{"formula": "Sc3Se2S2", "sg": "C2/m", "xc": "HSE06", "cell volume per atom [Å^3/atom]": 21.1}
{"formula": "NbO", "sg": "Pm-3m", "case": "[111] axis strained uniaxially by +1%", "xc": "PET-MAD-S 1.6 (machine-learned potential)", "cell volume per atom [Å^3/atom]": 12.6, "lab value": "unstrained NbO (Pm-3m): volume = 12.44 Å³/atom (diffraction)"}